GGA-PBE predicts that Y2GaAlO6 (space group P-6m2) has a computed Eg^dir of 3.005 eV.
GGA-PBE gives ZnTlGaO4 (space group R3m) a computed Eg^dir of 0.486 eV.
PBE+D3 gives Mg4CBr4 (space group I4/mmm) (under 6 GPa) a computed Eg^dir of 1.369 eV.
In experiments on unstrained LiNbO3 (R3c), the smallest direct gap is 4.12 eV (optical absorption). GGA-PBE predicts that paraelectric LiNbO3 ((0001) in-plane biaxial strain of +1%) has a computed Eg^dir of 2.581 eV.
HSE06@PBE gives Ga8Se7S (space group P3m1) a computed Eg^dir of 1.534 eV.
PBEsol+D3(BJ) predicts that an ultrathin sheet of CuI has a computed Eg^dir of 2.091 eV.
PBE0 predicts that PbSi3C4 (space group Pmm2) has a computed Eg^dir of 2.617 eV.
GGA-PBE predicts that Pb2HfZrO6 (space group I4/m) has a computed Eg^dir of 2.335 eV.
PBE0@PBE gives Zn2GaAl3O8 (space group R-3m) a computed Eg^dir of 6.235 eV.
As measured, unstrained SrTiO3 (perovskite, Pm-3m) has a smallest direct gap of 3.75 eV (ellipsometry). GGA-PBEsol gives SrTiO3 (space group P63/mmc) ((0001) in-plane biaxial strain of +2.4%) a computed Eg^dir of 1.692 eV.
LAK predicts that Mg2Cd2HgS5 (space group R3m) (-0.75% strain applied along the [0001] axis) has a computed Eg^dir of 1.635 eV.
HSE06@PBE predicts that an ultrathin sheet of InBiSTe2 has a computed Eg^dir of 1.484 eV.
HSE06@PBE gives LaYO3 (space group P-3m1) ((0001) in-plane biaxial strain of +3.6%) a computed Eg^dir of 5.431 eV.
GGA-PBEsol predicts that InGaSe2 (space group Cm) has a computed Eg^dir of 0.325 eV.
HSE06@PBE predicts that CdZnTe2 (space group R3m) has a computed Eg^dir of 1.544 eV.
GGA-PBEsol predicts that an ultrathin sheet of ZrSnS4 (at the lattice parameters of ZrSnSe4) has a computed Eg^dir of 0.684 eV.